La₃Rh₂Cu₂Ge₂Si₂ (#71) by r²SCAN (remark: metallic, and in good metals electrons carry most of the heat) => bulk/shear modulus ratio 1.73, longitudinal sound velocity 5.16 km s⁻¹, shear sound velocity 2.94 km s⁻¹, average sound velocity 3.27 km s⁻¹, ΘD 360 K, theoretical minimum κL 0.84 W m-1 K-1
zinc(II) sulfide (#186) by r²SCAN => bulk/shear modulus ratio 2.20, longitudinal sound velocity 5.52 km s⁻¹, shear sound velocity 2.94 km s⁻¹, average sound velocity 3.29 km s⁻¹, ΘD 363 K, theoretical minimum κL 0.87 W m-1 K-1 [experiment: ZnS (F-43m): longitudinal speed of sound = 5.398 km/s (295 K, Voigt-Reuss-Hill average of measured elastic constants), transverse speed of sound = 2.776 km/s (295 K, Voigt-Reuss-Hill average of measured elastic constants); ZnS (phase not stated): Debye temperature = 315 K]
SrLaGa₃ (#63) by r²SCAN (remark: metallic, and in good metals electrons carry most of the heat) => bulk/shear modulus ratio 1.31, longitudinal sound velocity 4.21 km s⁻¹, shear sound velocity 2.59 km s⁻¹, average sound velocity 2.86 km s⁻¹, ΘD 285 K, theoretical minimum κL 0.58 W m-1 K-1
LaNiPt₃B (#191) by r²SCAN (remark: metallic, and in good metals electrons carry most of the heat) => bulk/shear modulus ratio 2.38, longitudinal sound velocity 4.55 km s⁻¹, shear sound velocity 2.36 km s⁻¹, average sound velocity 2.64 km s⁻¹, ΘD 313 K, theoretical minimum κL 0.82 W m-1 K-1
C₂H₃CuN₄S (#14) by r2SCAN+rVV10 => bulk/shear modulus ratio 1.91, longitudinal sound velocity 4.37 km s⁻¹, shear sound velocity 2.43 km s⁻¹, average sound velocity 2.71 km s⁻¹, ΘD 367 K, theoretical minimum κL 1.1 W m-1 K-1
Ni2InGa2 (P-3m1) by r²SCAN (remark: metallic, and in good metals electrons carry most of the heat) => bulk/shear modulus ratio 2.30, longitudinal sound velocity 4.94 km s⁻¹, shear sound velocity 2.59 km s⁻¹, average sound velocity 2.90 km s⁻¹, ΘD 349 K, theoretical minimum κL 0.92 W m-1 K-1
Mg8Zn2Al (Immm) by r²SCAN (remark: metallic, and in good metals electrons carry most of the heat) => bulk/shear modulus ratio 1.80, longitudinal sound velocity 5.57 km s⁻¹, shear sound velocity 3.15 km s⁻¹, average sound velocity 3.50 km s⁻¹, ΘD 382 K, theoretical minimum κL 0.89 W m-1 K-1
MoPd2Zn (P4/mmm) by r²SCAN (remark: metallic, and in good metals electrons carry most of the heat) => bulk/shear modulus ratio 2.10, longitudinal sound velocity 5.47 km s⁻¹, shear sound velocity 2.95 km s⁻¹, average sound velocity 3.30 km s⁻¹, ΘD 403 K, theoretical minimum κL 1.1 W m-1 K-1